First-principles data

| crystal | symmetry | case | functional | remark | valence band maximum below the vacuum level [eV] | experiment |
|---|---|---|---|---|---|---|
| Bi2GeTe4 | R3m, #160 | sheet, 2 layers thick | r2SCAN+rVV10 | doubtful | 4.26 | - |
| (10-10)-oriented wurtzite OZn surface | - | 11.2 Å thick | HSEsol | - | 7.04 | ionisation energy 8 eV ((10-10) face) |
| magnesium sulfide MgS2 | R-3m, #166 | (11-20) facet, 5.9 Å thick | hybrid DFT (HSE06) | - | 5.45 | - |
| anatase-type ZrO2 | I41/amd | (110) surface, 4.2 Å film | RPBE | - | 5.13 | - |
| In2SSe | - | sheet | DFT-PBEsol | doubtful | 6.30 | - |
| InGa2P3 | Imm2 | (010) surface, 17.7 Å film | WC | - | 5.26 | - |
| (10-10)-oriented 4H-CSi surface | - | 10.7 Å layer with hydrogen surface passivation | DFT-PBE | - | 5.02 | - |
| magnesium zinc oxide MgZnO2 | P4/mmm, #123 | (110) facet, 4.3 Å thick | PBEsol+U | - | 5.26 | - |
| (11-20)-oriented CGe2Si3 surface | P3m1, #156 | 3.6 Å thick | DFT-PBE | - | 4.89 | - |
| Bi4Sb2Te9 | C2/m, #12 | sheet, 1 ML | DFT (LDA) | - | 5.35 | - |
| (100)-oriented Cd5S2Se2Te surface | I-4m2, #119 | 4.3 Å thick | DFT (r2SCAN) | - | 5.58 | - |
| lithium scandium sulfide LiScS2 | R-3m, #166 | (11-20) facet, 3.7 Å thick | DFT-PBE | - | 6.26 | - |
| lithium tantalum niobium oxide Li2TaNbO6 | R-3, #148 | (11-20) facet, 7.8 Å thick | DFT-PBEsol | - | 6.80 | - |
| Si2CGe | Pmn21 | (100) surface, 12.4 Å film | vdW-DF-C09 | - | 4.94 | - |
| gallium aluminum antimonide GaAl3Sb4 | R3m, #160 | (11-20) facet, 8.8 Å thick | DFT-PBE | - | 4.78 | - |
| (0001)-oriented beta-N4Si3 surface | P6_3/m, #176 | 7.3 Å thick | DFT-PBEsol | - | 5.83 | - |